We ran MACE-MPA-0 (machine-learned potential) on ordered YScAl0.5In0.5As3 [P2/m, monoclinic] and found that its bulk modulus B is 76 GPa.
We ran AM05 on MgSrO2 [P4/mmm, tetragonal] and found that its bulk modulus B is 109 GPa.
When InYN2 [R-3m, rhombohedral] is calculated with PET-OMAD-S (machine-learned potential), the bulk modulus B is 166 GPa.
We ran SevenNet-l3i5 (machine-learned potential) on Cu4InGa3O8 [P-3m1] and found that its bulk modulus B is 147 GPa.
We ran PET-MAD-S 1.6 (machine-learned potential) on Ca3F2Br4 [I4/mmm, tetragonal] and found that its bulk modulus B is 22 GPa.
When L12 Pt3Sc is calculated with GGA-PBEsol, the bulk modulus B is 228 GPa.
We ran PET-OMAD-S (machine-learned potential) on ordered Si0.5Ge0.5 [P63/mmc, hexagonal] and found that its bulk modulus B is 82 GPa.
We ran DFT-LDA on wurtzite cadmium(II) oxide and found that its bulk modulus B is 114 GPa. In the lab, CdO (Fm-3m) shows a bulk modulus of 140 GPa.
We ran GGA-PBEsol on CaSO4 (calcium sulphate) [F-43m, cubic] and found that its bulk modulus B is 48 GPa. As measured, CaSO4 (anhydrite, Cmcm) has a bulk modulus of 56.1 GPa (isotropic polycrystal average).
When NbWSi2 [R-3m, rhombohedral] is calculated with PET-OMat-S (machine-learned potential), the bulk modulus B is 161 GPa.
When W3Fe5 [Im-3m, cubic] is calculated with EAM (force field), the bulk modulus B is 257 GPa.
When B1 strontium monoselenide is calculated with r2SCAN+D3(BJ), the bulk modulus B is 47 GPa. Measurements on SrSe (Fm-3m) find a bulk modulus of 45 GPa.
When PbSi9 [I-4m2, tetragonal] is calculated with MACE-MPA-0 (machine-learned potential), the bulk modulus B is 73 GPa.
We ran GGA-PBEsol on In2NAs [P-4m2, tetragonal] (constrained to the In2NP lattice) and found that its bulk modulus B is 106 GPa.
When Sc2Ru2GeSi [Pmn21] is calculated with PET-OMAD-S (machine-learned potential), the bulk modulus B is 145 GPa.
We ran GGA-PBEsol on ordered Sc0.5In0.5N [Fd-3m, cubic] and found that its bulk modulus B is 196 GPa.
When AlGa2Y2N5 [R-3m, rhombohedral] is calculated with MACE-MPA-0+D3(BJ) (machine-learned potential), the bulk modulus B is 197 GPa.
We ran PBE+D3(BJ) on ordered In0.25Ga0.75Se [P3m1, trigonal] and found that its bulk modulus B is 30 GPa.
When ZnNi2Si [Fm-3m, cubic] is calculated with r²SCAN, the bulk modulus B is 199 GPa.
When PtRu3 [Pm-3m, cubic] is calculated with rev-vdW-DF2, the bulk modulus B is 316 GPa.
When CsBa2AsBr2 [P-6m2] is calculated with PET-OMAD-S+D3(BJ) (machine-learned potential), the bulk modulus B is 24 GPa.
We ran MACE-MPA-0 (machine-learned potential) on SnCsClI2 [P4/mmm, tetragonal] and found that its bulk modulus B is 18 GPa.
We ran MEAM (force field) on Co3Pd2 [R-3m, rhombohedral] and found that its bulk modulus B is 250 GPa.
When Pt (platinum) is calculated with AM05, the bulk modulus B is 294 GPa. Measurements on it find a bulk modulus of 277 GPa (equation of state from compression to 100 GPa).